Calculated properties

10H-SiC in P3m1, at 10 GPa by r2SCAN meta-GGA → mean electron effective mass 0.46 electron masses [measured: SiC (α, P63mc) at ambient pressure: electron mass 0.6 m_e (averaged effective mass)]
As1 Ga4 P2 Sb1 in Pmm2 by GLLB-SC → mean electron effective mass 0.06 electron masses
indium gallium aluminum oxide (InGaAl₂O₆) in Cm, biaxial ε_∥ = +4.5%, (100) plane by PBE+D3(BJ) → mean electron effective mass 0.29 electron masses
Ga3PO7 in R3m, +3% biaxial strain in the (0001) plane by PBEsol+D3 → mean electron effective mass 0.31 electron masses
GaAl2Sb2As in Imm2 by DFT (PBE) → mean electron effective mass 0.04 electron masses
lithium aluminum fluoride (LiAlF₄) in R3̄m by DFT-LDA → mean electron effective mass 0.57 electron masses
lead tin titanium oxide (Pb₂SnTiO₆) in P4/mmm by DFT (PBE) → mean electron effective mass 0.30 electron masses
Cd2 Mg1 S1 Se2 in P3̄m1 by DFT (PBEsol) (remark: doubtful: the gap is so narrow that the bands may be inverted) → mean electron effective mass 0.21 electron masses
lithium lanthanum molybdenum oxide (LiLaMo₂O₈) in I4̄, at 8 GPa by DFT (PBE) (remark: doubtful) → mean electron effective mass 4.59 electron masses
Ge2SSe in Pmn21 by DFT-LDA → mean electron effective mass 0.24 electron masses
alpha-berlinite (AlPO₄), +3.6% [11̄00]/[112̄0] shear strain by DFT (PBE) → mean electron effective mass 0.52 electron masses
ordered Sc₀.₆Ga₀.₄N in C2/m, biaxial ε_∥ = -2.25%, (001) plane by WC → mean electron effective mass 0.41 electron masses
O8 Si1 Sn2 Ti1 in P3m1, at 4 GPa by PBE+U → mean electron effective mass 0.84 electron masses
Ga1 In5 Se4 Te2, free-standing 2D crystal, +3% in-plane biaxial strain by DFT (PBE) → mean electron effective mass 0.17 electron masses
ordered Ge₀.₃₇₅Si₀.₆₂₅ in Cm, uniaxially strained by +1.5% along [100] by r2SCAN meta-GGA → mean electron effective mass 0.27 electron masses
yttrium aluminum oxide (YAlO₃) in Imma by DFT (PBEsol) → mean electron effective mass 0.78 electron masses
Ge1 N2 O1 Si1 in Cc, uniaxially strained by +1% along [010] by GLLB-SC → mean electron effective mass 0.44 electron masses
defect chalcopyrite CdGa₂Se₄ in I4̄, biaxial ε_∥ = +4.5%, (001) plane by mBJ → mean electron effective mass 0.22 electron masses [measured: unstrained CdGa2Se4 (I-4): electron mass 0.14 m_e (single crystal, 13 K, analysis of measured exciton spectra)]
Cd2ZnSeTe2 in P3m1, +1.5% biaxial strain in the (0001) plane, other dimensions held by DFT (PBE) → mean electron effective mass 0.05 electron masses
Cu2ScAlO4 in C2/m by DFT (PBE) → mean electron effective mass 0.63 electron masses
rubidium sodium magnesium fluoride (Rb₃NaMg₄F₁₂) in Im3̄m, biaxial ε_∥ = +0.75%, (111) plane by DFT (PBE) → mean electron effective mass 0.50 electron masses
Hg1 S2 Se2 Zn3 in Pmm2 by PBEsol+D3(BJ) → mean electron effective mass 0.10 electron masses
O4 Si1 Zr1 in F4̄3m by DFT (PBE) → mean electron effective mass 0.67 electron masses
Al5P2As2Sb in I-4m2, on the lattice of Ga5P2As2Sb by DFT (PBEsol) → mean electron effective mass 0.36 electron masses